Calculated properties

Q: What does HSE06 give for the (11-20) facet of rhombohedral Ga3B2P3Sb2 [R3m] (t_film = 3.8 Å)?
A: The theoretical direct gap Eg,dir is 1.881 eV.

Task: estimate the HSE12 result for the (101) facet of tetragonal Rb2ZrCl4Br2 [I4/m] (t_film = 6.0 Å).
Answer: theoretical direct gap Eg,dir 5.082 eV
In experiments on bulk Rb2ZrCl4Br2 (alloy, Fm-3m), the optical gap is 3.78 eV (optical band gap).

Task: estimate the sX-LDA result for LiTlSe2 [I-42d].
Answer: theoretical direct gap Eg,dir 1.380 eV

Q: What does GLLB-SC give for cubic MgS2 [Pa-3]?
A: The theoretical direct gap Eg,dir is 4.311 eV.